formula, space group, measured, theory, formation energy [eV per atom]
Fe2Ni2Ir5, No. 12, -, r²SCAN, -0.03
NaAlH3, No. 44, -, r²SCAN, -0.16
C12H11CuIN3O, No. 2, -, r²SCAN+rVV10, -0.08
MnPt6Cu5, P2/m, -, r²SCAN, -0.27
CsLiSbCl6, No. 149, -, r²SCAN+rVV10, -1.52
K6H5Cl, No. 12, -, r²SCAN, -0.60
Rb3LaSm2S6, C2/m, -, r²SCAN+rVV10, -2.17
Nd3ScO6, R-3, -, r²SCAN, -3.68
K3La3US8, No. 166, -, r²SCAN+rVV10, -2.10
BaSrAuAl, No. 160, -, r²SCAN+rVV10, -0.47
Sr4Zn2In, No. 166, -, r²SCAN, -0.23
beta-tungsten monoboride, No. 63, "WB (α, tetragonal Bg α-MoB-type, I41/amd): formation enthalpy = -63 kJ/mol (298 K)", r²SCAN, -0.36
PbS2O3, No. 61, formation enthalpy = -150.1 kcal/mol (298 K), r²SCAN+rVV10, -1.21
Co4Al13, No. 12, -, r²SCAN, -0.30
La2RuSi, No. 160, -, r²SCAN+rVV10, -0.54
Ca2Co2GeN, Immm, -, r²SCAN, -0.57
Zr3Ag2, No. 139, -, r²SCAN, -0.05
ScAuZn3, Imm2, -, r²SCAN, -0.37
Rb2SrMgBi2, No. 26, -, r²SCAN+rVV10, -0.73
Rb2AuBr7, No. 139, -, r²SCAN+rVV10, -0.90
CaYIn2, No. 123, -, r²SCAN, -0.59
Lu2NiMnO6, P21/c, -, r²SCAN+U, -2.84
LiGe, No. 141, -, r²SCAN, -0.27
TlScTe2, No. 194, -, r²SCAN+rVV10, -1.08
RbK2ScI6, No. 146, -, r²SCAN+rVV10, -1.55
lead titanate (PbTiO3), No. 74, "PbTiO3 (P4mm): formation enthalpy = -1194 kJ/mol (298 K, Kubaschewski's thermochemical tables)", r²SCAN, -2.52
Sc2MgIn5, No. 55, -, r²SCAN, -0.43
InTaI6, No. 12, -, r²SCAN+rVV10, -0.50
NaV(HPO4)2, C2/c, -, r²SCAN+U, -2.26
Ba2Cd3In, No. 8, -, r²SCAN, -0.45
Ca2MgMoO6, No. 12, -, r²SCAN, -2.87
magnesium selenate (MgSeO4), No. 82, MgSeO4 (phase not stated): formation enthalpy = -968.04 kJ/mol (298 K), r²SCAN, -1.49